We ran DFT-HSE06 on Na2TlCl5 (sodium thallium chloride) [I4mm] and found that its theoretical smallest direct gap is 3.646 eV and its median energy of the optical transitions is 10.12 eV.
We ran DFT-HSE06 on Sr2AsI [R-3m] and found that its theoretical smallest direct gap is 2.362 eV, its hole mass (harmonic mean over directions) is 0.659 m_e, its shear modulus (Hill average) is 17.22 GPa, its Young's modulus (Hill average) is 42.80 GPa, its elastic constant C11 is 57.82 GPa and its elastic constant C12 is 16.18 GPa.
We ran GLLB-SC on K4HgP2 (potassium mercury phosphide) [R-3m] and found that its theoretical smallest direct gap is 3.110 eV.
When cesium hexachlorotantalate [F-43m] is calculated with DFT-HSE06, the theoretical smallest direct gap is 4.162 eV, the shear modulus (Hill average) is 1.41 GPa, the Young's modulus (Hill average) is 3.81 GPa, the elastic constant C11 is 5.54 GPa, the elastic constant C12 is 3.74 GPa and the elastic constant C44 is 1.90 GPa.
We ran DFT-r2SCAN on Ti2ZrGeO8 [I-42m] and found that its theoretical smallest direct gap is 3.139 eV.
We ran r²SCANh on MgAl2GeO6 [P-3m1] (biaxial ε∥ = -2.4%, (0001) plane) and found that its theoretical smallest direct gap is 2.128 eV.
We ran DFT-HSE06 on orthorhombic zinc germanium nitride [Pna2_1] (uniaxial strain ε = -1% along [001]) and found that its theoretical smallest direct gap is 3.338 eV. Experiment gives unstrained ZnGeN2 (Pna21) a band gap of 3.2 eV (powder, diffuse reflectance at room temperature).
We ran DD-r²SCANH on Li3AgCl4 (lithium silver chloride) [R3m] and found that its theoretical smallest direct gap is 5.993 eV.
When RhC6N6H3 [P-31m] (+2.4% biaxial strain in the (0001) plane) is calculated with DFT-r2SCAN, the theoretical smallest direct gap is 5.666 eV.
When Ba2SrI6 (barium strontium iodide) [P-62m] (uniaxial strain ε = -0.8% along [11-20]) is calculated with DD-RSH-CAM, the theoretical smallest direct gap is 4.486 eV.
When beryllium diphosphide [P2_1/c] (at a pressure of 10 GPa) is calculated with PBEsol0, the theoretical smallest direct gap is 2.322 eV.
We ran WC on MgAg2SiTeSe3 [Cm] and found that its theoretical smallest direct gap is 0.526 eV.